Calculated properties

When HfK2F4BrCl (Cm) (at 3 gigapascals) is calculated with r2SCAN meta-GGA, the mean atomic volume is 19 Å3/atom.

When ZnCd2BeS4 (R3m) (uniaxially strained by -1.2% along [11-20]) is calculated with r2SCAN meta-GGA, the mean atomic volume is 21 Å3/atom.

We ran optB86b-vdW on RhTi2Mg (P4mm) (at 6 gigapascals) and found that its mean atomic volume is 16 Å3/atom.

When Ga3InP4 (Pm) is calculated with HSE06 hybrid DFT, the mean atomic volume is 22 Å3/atom.

We ran r2SCAN+rVV10+SOC on SnZr2Se5Te (Cm) and found that its mean atomic volume is 27 Å3/atom.

When wurtzite GaP is calculated with GFN1-xTB (tight binding), the mean atomic volume is 23 Å3/atom. Experiment gives GaP (F-43m) a volume of 20.24 Å³/atom (diffraction).

We ran PET-OMat-S (machine-learned potential) on AlGa3P4 (P3m1) and found that its mean atomic volume is 21 Å3/atom.

When PbLi2GeS4 (I-42m) (uniaxially strained by -2.4% along [001]) is calculated with r2SCAN meta-GGA, the mean atomic volume is 21 Å3/atom.

We ran MACE-MPA-0 (machine-learned potential) on LaRhNiP2 (I-4m2) and found that its mean atomic volume is 16 Å3/atom.

When scheelite-type VYO4 is calculated with mBEEF, the mean atomic volume is 12 Å3/atom. As measured, VYO4 (I41/amd) has a volume of 13.28 Å³/atom (diffraction).

We ran SevenNet-l3i5 (machine-learned potential) on Al3GaC2O2 (Fmm2) and found that its mean atomic volume is 12 Å3/atom.

We ran AM05 on ZnSn5 (Cmmm) and found that its mean atomic volume is 25 Å3/atom.

When ScRbC2S4O2 (P-1) is calculated with r2SCAN meta-GGA, the mean atomic volume is 20 Å3/atom.

We ran PET-OMAD-S (machine-learned potential) on Al6RhBa (P4/mmm) and found that its mean atomic volume is 20 Å3/atom.

When MgCaO2 (Pmmn) (+1.6% isotropic strain within the (001) plane) is calculated with PET-MAD-S 1.6 (machine-learned potential), the mean atomic volume is 12 Å3/atom.

We ran DFT-LDA on CdAgKS2 (P2/c) and found that its mean atomic volume is 24 Å3/atom.

We ran MACE-MPA-0 (machine-learned potential) on Sn3Zr5O16 (P1) and found that its mean atomic volume is 12 Å3/atom.

We ran GGA-PBEsol on α-Bi (-1.6% isotropic strain within the (11-20) plane) and found that its mean atomic volume is 34 Å3/atom. Experimentally, unstrained Bi (R-3m) has a volume of 35.07 Å³/atom (78 K, diffraction).

When Cu2Mg2Eu3P4 (P-3m1) is calculated with MACE-MPA-0 (machine-learned potential), the mean atomic volume is 21 Å3/atom.

We ran DFT-LDA on CuAl (P6/mmm) (uniaxially strained by -2.4% along [1-100]) and found that its mean atomic volume is 14 Å3/atom. Experiment gives unstrained CuAl (C2/m) a volume of 14.03 Å³/atom (diffraction).

When ZnGaFe4 (P-1) is calculated with HSE06 hybrid DFT, the mean atomic volume is 13 Å3/atom.

We ran PET-MAD-S 1.6 (machine-learned potential) on Tl2ZnSe4 (I-42m) and found that its mean atomic volume is 29 Å3/atom.

When LaCO3F (P-62m) is calculated with OFR2, the mean atomic volume is 12 Å3/atom.

We ran r2SCAN meta-GGA on Hg3S2Se (R3m) and found that its mean atomic volume is 27 Å3/atom.

We ran r2SCAN50 on SnIn2SrO6 (R3) and found that its mean atomic volume is 13 Å3/atom.

We ran r2SCAN meta-GGA on PtV (P4/mmm) and found that its mean atomic volume is 14 Å3/atom. When PtV (P4/mmm) is measured, the volume is 14.08 Å³/atom (diffraction).

When Ge3N4 (P31c) (+2.4% biaxial strain in the (11-20) plane) is calculated with PET-OMat-S (machine-learned potential), the mean atomic volume is 13 Å3/atom.

When Sr2KAsO (P4/mmm) is calculated with GGA-PBEsol, the mean atomic volume is 24 Å3/atom.

We ran r2SCAN+SOC on Nb2Mg3 (R-3m) and found that its mean atomic volume is 20 Å3/atom.

We ran GGA-PBEsol on GaNiHf4 (I422) and found that its mean atomic volume is 18 Å3/atom.

When Ni2TiSi2 (I4/mmm) is calculated with GGA-PBEsol, the mean atomic volume is 13 Å3/atom.

We ran SevenNet-0 (machine-learned potential) on ZnV4C2Sb (P-6m2) and found that its mean atomic volume is 13 Å3/atom.